{"compound": "VSnS4", "space_group": "#164", "system": "-1% uniaxial strain along [1-100]", "method": "PBE+D3(BJ)", "volume [Å³ per atom]": 20}
{"compound": "Hf2ZrN2", "space_group": "#166", "system": "+1.2% biaxial strain in the (10-10) plane", "method": "PET-OMAD-S (machine-learned potential)", "volume [Å³ per atom]": 14}
{"compound": "NaO", "space_group": "P-62m", "method": "MACE-MPA-0 (machine-learned potential)", "volume [Å³ per atom]": 13, "measured": "volume 12.48 Å³/atom (diffraction)"}
{"compound": "hexagonal diamond silicon", "system": "+4.5% biaxial strain in the (0001) plane", "method": "PBEsol", "volume [Å³ per atom]": 22, "measured": "unstrained Si (Fd-3m): volume 20.02 Å³/atom (diffraction)"}
{"compound": "Ga3BP3Sb", "space_group": "#25", "method": "PET-OMAD-S (machine-learned potential)", "volume [Å³ per atom]": 19}
{"compound": "MoReS4", "space_group": "#187", "method": "rVV10", "volume [Å³ per atom]": 19}
{"compound": "MnGeO3 (manganese metagermanate)", "space_group": "#161", "system": "at 2.5 GPa", "method": "PBEsol", "remark": "not the ground state", "volume [Å³ per atom]": 10, "measured": "MnGeO3 (Pbca) at ambient pressure: volume 12.20 Å³/atom (diffraction)"}
{"compound": "BiIn2SbTe6", "space_group": "#160", "system": "+2% biaxial strain in the (001) plane", "method": "SevenNet-0+D3(BJ) (machine-learned potential)", "volume [Å³ per atom]": 32}